DFT results

crystal, space group, system, functional, remark, result, measured
K2CoPtF6, No. 123, -, WC, "doubtful: a missing or small moment may come from starting with too little spin, or none", density of states within about 0.2 eV of the Fermi level 0.707 states/eV per atom; spin polarisation near the Fermi level -81.19 %, -
Ni, -, -, LAK, -, density of states within about 0.2 eV of the Fermi level 1.160 states/eV per atom; mean Fermi velocity 3.645 10⁵ m/s; spin polarisation near the Fermi level -77.79 %; largest spin moment on one atom 0.849 μB, "ordered moment = 0.6 μB (for Ni, reduced to saturation at 0 K)"
tetragonal WSi2, -, -, LDA, -, density of states within about 0.2 eV of the Fermi level 0.093 states/eV per atom, -
SrMgMn2O5, No. 47, -, PBEsol, not the ground state, density of states within about 0.2 eV of the Fermi level 0.139 states/eV per atom; largest spin moment on one atom 3.169 μB, -
HfNbCN, No. 187, -, r2SCAN, -, density of states within about 0.2 eV of the Fermi level 0.396 states/eV per atom; mean Fermi velocity 6.049 10⁵ m/s, -
B2 TiRu, No. 221, -, PBEsol, -, density of states within about 0.2 eV of the Fermi level 0.263 states/eV per atom; mean Fermi velocity 6.899 10⁵ m/s, -
InGe2GaSe5, No. 156, -, PBEsol, doubtful, density of states within about 0.2 eV of the Fermi level 0.097 states/eV per atom, -
NbPtSi2, No. 11, at 6 gigapascals, PBEsol, -, density of states within about 0.2 eV of the Fermi level 0.415 states/eV per atom, -